Na₂CrH₂F₈ [C2/m, monoclinic] was studied in r2SCAN+U (remark: without LO-TO splitting), where its maximum zone-center phonon frequency (no LO-TO splitting) equals 3200 cm^-1.
Within DFT-r2SCAN, Ba₃SrIr₂O₉ (barium strontium iridium oxide) [C2/c, monoclinic] (remark: without LO-TO splitting) is found to have a maximum zone-center phonon frequency (no LO-TO splitting) of 767 cm^-1.
Within DFT-r2SCAN, Zn₃ScGaO₆ (zinc scandium gallium oxide) [R3m, rhombohedral] (remark: without LO-TO splitting) is found to have a maximum zone-center phonon frequency (no LO-TO splitting) of 655 cm^-1.
Experiment gives LaNbO4 (C2/c) a highest zone-centre phonon of 803 cm⁻¹ (at room temperature, by Raman spectroscopy, on a polycrystal). LaNbO₄ (lanthanum niobium oxide) [Cmc2₁, orthorhombic] was studied in DFT-r2SCAN (remark: without LO-TO splitting), where its maximum zone-center phonon frequency (no LO-TO splitting) equals 803 cm^-1.
Within DFT-r2SCAN, Fe₃Al₂Si₄ (iron aluminum silicide) [Cmcm, orthorhombic] (remark: without LO-TO splitting) is found to have a maximum zone-center phonon frequency (no LO-TO splitting) of 481 cm^-1.
Within DFT-r2SCAN, La₂ScTaO₇ (lanthanum scandium tantalum oxide) [Imma, orthorhombic] (remark: without LO-TO splitting) is found to have a maximum zone-center phonon frequency (no LO-TO splitting) of 836 cm^-1.
KMnSb (potassium manganese antimonide) [P4/nmm, tetragonal] was studied in r2SCAN+rVV10 (remark: without LO-TO splitting), where its maximum zone-center phonon frequency (no LO-TO splitting) equals 201 cm^-1.
Within DFT-r2SCAN, BaTaO2N [P4/mmm] (remark: has imaginary modes; without LO-TO splitting) is found to have a maximum zone-center phonon frequency (no LO-TO splitting) of 523 cm^-1.
ZnAlAsSe [R3m, rhombohedral] was studied in DFT-r2SCAN (remark: without LO-TO splitting), where its maximum zone-center phonon frequency (no LO-TO splitting) equals 366 cm^-1.
Within r2SCAN+rVV10, AgMgZn₂Se₄ (silver magnesium zinc selenide) [I-42m, tetragonal] (remark: without LO-TO splitting) is found to have a maximum zone-center phonon frequency (no LO-TO splitting) of 296 cm^-1.
Within r2SCAN+U, Ce2SeF4 [R-3m] (remark: without LO-TO splitting) is found to have a maximum zone-center phonon frequency (no LO-TO splitting) of 360 cm^-1.
Within DFT-r2SCAN, SrGe₄O₉ [P321, trigonal] (remark: without LO-TO splitting) is found to have a maximum zone-center phonon frequency (no LO-TO splitting) of 920 cm^-1.
VRe2O9 [Cmc21] was studied in r2SCAN+U+rVV10 (remark: without LO-TO splitting), where its maximum zone-center phonon frequency (no LO-TO splitting) equals 1081 cm^-1.
PdB₂S₄O₁₆ [P-1, triclinic] was studied in r2SCAN+rVV10 (remark: without LO-TO splitting), where its maximum zone-center phonon frequency (no LO-TO splitting) equals 1394 cm^-1.
BaFe₂O₄ (barium iron oxide) [Cmc2₁, orthorhombic] was studied in r2SCAN+U (remark: without LO-TO splitting), where its maximum zone-center phonon frequency (no LO-TO splitting) equals 777 cm^-1.
Ho2Ru2O7 [Fd-3m] was studied in PBEsol+U (remark: without LO-TO splitting), where its maximum zone-center phonon frequency (no LO-TO splitting) equals 720 cm^-1.
YAgSeS [Cmm2, orthorhombic] was studied in DFT-r2SCAN (remark: without LO-TO splitting), where its maximum zone-center phonon frequency (no LO-TO splitting) equals 296 cm^-1.
Measurements on CrSi2 (P6222) find a highest zone-centre phonon of 456 cm⁻¹ (single crystal, 295 K, circularly polarised Raman). C40 CrSi₂ was studied in DFT-r2SCAN (remark: without LO-TO splitting), where its maximum zone-center phonon frequency (no LO-TO splitting) equals 492 cm^-1.
Within DFT-r2SCAN, Ba₃ZrNb₂O₉ (barium zirconium niobium oxide) [P-3m1, trigonal] (remark: without LO-TO splitting) is found to have a maximum zone-center phonon frequency (no LO-TO splitting) of 699 cm^-1.
Ba₄ZnTiTa₂O₁₂ [P4/mmm, tetragonal] was studied in DFT-r2SCAN (remark: has imaginary modes; without LO-TO splitting), where its maximum zone-center phonon frequency (no LO-TO splitting) equals 805 cm^-1.
Within DFT-r2SCAN, Hf5Al2C3 [R-3m] (remark: without LO-TO splitting) is found to have a maximum zone-center phonon frequency (no LO-TO splitting) of 625 cm^-1.
Within DFT-r2SCAN, MnGaGe (manganese gallium germanide) [P4/nmm, tetragonal] (remark: without LO-TO splitting) is found to have a maximum zone-center phonon frequency (no LO-TO splitting) of 249 cm^-1.
BiMo2F11 [Ibam] was studied in r2SCAN+U (remark: has imaginary modes; without LO-TO splitting), where its maximum zone-center phonon frequency (no LO-TO splitting) equals 654 cm^-1.
Within r2SCAN+rVV10, SiP2Se6 [R3] (remark: without LO-TO splitting) is found to have a maximum zone-center phonon frequency (no LO-TO splitting) of 496 cm^-1.
Within DFT-r2SCAN, RuSbO₄ [P2₁/c, monoclinic] (remark: without LO-TO splitting) is found to have a maximum zone-center phonon frequency (no LO-TO splitting) of 731 cm^-1.
Within DFT-r2SCAN, K₄Hf₅O₁₂ (potassium hafnium oxide) [P-3m1, trigonal] (remark: without LO-TO splitting) is found to have a maximum zone-center phonon frequency (no LO-TO splitting) of 898 cm^-1.
LuOI [P4/nmm] was studied in r2SCAN+rVV10 (remark: without LO-TO splitting), where its maximum zone-center phonon frequency (no LO-TO splitting) equals 549 cm^-1.
Within DFT-r2SCAN, Cu4Ga3AlSe8 [P1] (remark: without LO-TO splitting) is found to have a maximum zone-center phonon frequency (no LO-TO splitting) of 355 cm^-1.
Within DFT-r2SCAN, Rb₂MoAs₂O₉ [P-1, triclinic] (remark: without LO-TO splitting) is found to have a maximum zone-center phonon frequency (no LO-TO splitting) of 969 cm^-1.
Within DFT-r2SCAN, SeO2 [P41212] (remark: has imaginary modes; without LO-TO splitting) is found to have a maximum zone-center phonon frequency (no LO-TO splitting) of 862 cm^-1.
LaCo₂As₂ (lanthanum cobalt arsenide) [I4/mmm, tetragonal] was studied in DFT-r2SCAN (remark: without LO-TO splitting), where its maximum zone-center phonon frequency (no LO-TO splitting) equals 272 cm^-1.
Within r2SCAN+rVV10, InTeI [P2₁/c, monoclinic] (remark: without LO-TO splitting) is found to have a maximum zone-center phonon frequency (no LO-TO splitting) of 191 cm^-1.